r2SCAN+U predicts that hexagonal ErCuO₂ (space group P6₃/mmc) has a cell volume per atom of 15 Å3/atom. r2SCAN gives a (210)-oriented tetragonal Ta surface (space group P4₂/mnm) a specific surface energy of 2.9 J/m2. Experiment gives Ta (phase not stated) a mean surface energy of 2.5 J/m² (at melting point). HSE06+D3 gives hexagonal WMoS₄ (space group P-6m2) a calculated band-gap energy of 1.2 eV. In experiments on WMoS4 (alloy, P63/mmc), the band gap is 1.4 eV (photoluminescence at ambient conditions). r2SCAN+rVV10 gives orthorhombic Sc₅Os₂In₄ (space group Pbam) a degree of current spin polarization (negative when minority-spin dominated) of 0.00 %, a r.m.s. velocity on the Fermi surface of 3.94 10⁵ m/s, an ω_p,min over all directions of 2.13 eV, a resistivity–mean free path product of 20.0 10⁻¹⁶ Ω m², a resistivity times electron mean free path along the axis where the product is smallest of 12.4 10⁻¹⁶ Ω m² and a resistivity scaling figure of merit ρ_0 × λ (worst axis) of 37.9 10⁻¹⁶ Ω m². r2SCAN gives tetragonal PdBe₂ (space group I4/mmm) an enthalpy of formation of -0.4 eV/atom. r2SCAN predicts that PrNiGe (space group Pnma) (remark: 4f moments left out) has a net spin moment of 0.0 Bohr magnetons per atom. r2SCAN predicts that TaW2Si6 (space group C222) has an incompressibility of 223 GPa. HSEsol gives tetragonal Re₂GaAlSi₂ (space group P4mm) a net spin moment of 0.0 Bohr magnetons per atom. r2SCAN gives Nd2PdPtO5 (space group P42/m) a density ρ of 9.12 g cm⁻³ and an energy relative to competing phases of -7 meV per atom. GW (G0W0 from r2SCAN) gives orthorhombic Cs₂TeSe₂ (space group Cmc2₁) (start: r²SCAN) a calculated band-gap energy of 2.1 eV. r2SCAN gives trigonal BaMgO₂ (space group P3₁21) a density ρ of 4.74 g cm⁻³, an energy relative to competing phases of 55 meV per atom and a cohesive energy of 5.17 eV/atom. r2SCAN predicts that hexagonal Ni₃Ga₂Al (space group P-6m2) has a density ρ of 6.86 g cm⁻³, an energy relative to competing phases of 54 meV per atom, a cohesive energy of 4.30 eV/atom and a D(E_F) of 0.36 per eV per atom. r2SCAN predicts that a (221)-oriented tetragonal HfGa₂Al surface (space group P4/mmm) has an E_vac − E_F of 4.2 eV. r2SCAN predicts that hexagonal Sc₄ZrP₅ (space group P6₃/mmc) has a cell volume per atom of 19 Å3/atom. r2SCAN+U predicts that a (201)-oriented cubic NaBi₂NbO₆ surface (space group Pa-3) has a specific surface energy of 0.7 J/m2. r2SCAN predicts that rhombohedral Sn₂SbTe₂ (space group R3m) has a modulus of rigidity of 20 GPa and an E of 49 GPa. r2SCAN gives BaCaLa2O2F6 (space group R3m) an incompressibility of 92 GPa. HSE06 predicts that orthorhombic ZnSnO₂ (space group Cmc2₁) has a smallest HSE06 direct gap between the first and second conduction bands near the band edge (up to 5 eV) of 0.03 eV and a limited electron m*_DOS (HSE06) of 0.82 mₑ. r2SCAN predicts that orthorhombic HgNb₂O₆ (space group Pbcn) has a density ρ of 6.91 g cm⁻³, an energy relative to competing phases of -2 meV per atom and a cohesive energy of 5.73 eV/atom. G0W0 with spin-orbit coupling gives Hf3Ti2GeO12 (space group I41/a) a calculated band-gap energy of 5.3 eV. r2SCAN gives monoclinic SrPb₃Dy₂Ta₂O₁₂ (space group P2₁) (temperature: 300) a c-axis lattice thermal conductivity at 300 K from the Boltzmann transport equation with r2SCAN of 1.28 W/m-K. r2SCAN gives cubic K₃CuO (space group Pm-3m) a net spin moment of 0.0 Bohr magnetons per atom. r2SCAN+U gives BaCu6O4 (space group P21/c) a modulus of rigidity of 12 GPa and an E of 35 GPa. PBE0 predicts that tetragonal Hf₂ZrGeO₈ (space group I-42m) has a DFT-PBE0 energy gap E_g of 6.78 eV.